Computed values

Re₂MoTe₆ [C2/m] | r2SCAN+rVV10 | volume 25.2 Å³/atom
AlHf₂NbO₈ [I4̄m2] | DFT (r2SCAN) | volume 12.0 Å³/atom
BaMoSe₄ [I4₁/a] | PET-MAD-S 1.6 (machine-learned potential) | volume 32.2 Å³/atom
RhGe2 [Fm-3m] | DFT (r2SCAN) | volume 17.0 Å³/atom
Hf3Mo2Se9Te [P3m1], at 1 GPa | rVV10 | volume 23.7 Å³/atom
ScNb2Al4 [I4/mmm] | PET-OMat-S (machine-learned potential) | volume 18.1 Å³/atom
ordered W₀.₇₅Mo₀.₂₅O₃ [Pmmm], -0.8% biaxial strain in the (010) plane | DFT-PBEsol | volume 13.6 Å³/atom
Cd₂Hg₃ZnTe₆ [Cm], at 4 GPa | hybrid DFT (HSE06) | volume 31.6 Å³/atom
NiWSe₄ [P2/c] | DFT-PBEsol | volume 18.5 Å³/atom
BaGd₂S₃ [C2/m] | hybrid DFT (HSE06) | volume 24.6 Å³/atom
Al₃B₃Sb₄As₂ [P3m1], -0.8% biaxial strain in the (0001) plane | DFT (r2SCAN) | volume 21.6 Å³/atom
Ba₂SrFeO₆ [I4/m] | DFT (r2SCAN) | volume 15.0 Å³/atom
beta-Cr₂N, -2.4% uniaxial strain along [0001] | DFT-PBEsol | volume 9.3 Å³/atom; vs measured: unstrained Cr2N (P-31m): volume 9.97 Å³/atom (diffraction)
TiNbRh₆Ga₄ [Cmmm] | hybrid DFT (HSE06) | volume 14.0 Å³/atom
Mn5Ni7 [Cmmm] | MACE-MPA-0 (machine-learned potential) | volume 11.5 Å³/atom
MgZr₂Pt₉ [P4/mmm], +2% biaxial strain in the (110) plane | hybrid DFT (HSE06) | volume 16.2 Å³/atom
LiSc₂BiO₆ [R3], R3 order with 25% unlike pairs | MACE-MPA-0 (machine-learned potential) | volume 12.5 Å³/atom
CdHgZn2Se4 [Pm] | WC | volume 25.2 Å³/atom
MgLa₃Ru [Pm3̄m], +0.5% biaxial strain in the (001) plane | PET-MAD-S 1.6 (machine-learned potential) | volume 33.8 Å³/atom
BeZn2Se2Te [P3m1], +2.25% biaxial strain in the (10-10) plane | hybrid DFT (HSE06) | volume 23.6 Å³/atom
V₄O₉ [Pnma], +0.5% uniaxial strain along [010] | DFT (r2SCAN) | volume 11.6 Å³/atom; vs measured: unstrained V4O9 (Pnma): volume 11.76 Å³/atom (diffraction)
K6Fe2O5 [Cm], +1.6% uniaxial strain along [001] | DFT (r2SCAN) | volume 20.0 Å³/atom
HfPdCuIn [F-43m] | vdW-DF3-opt2 | volume 16.7 Å³/atom
In₅AlP₅As [P3m1] | PET-OMAD-S (machine-learned potential) | volume 25.0 Å³/atom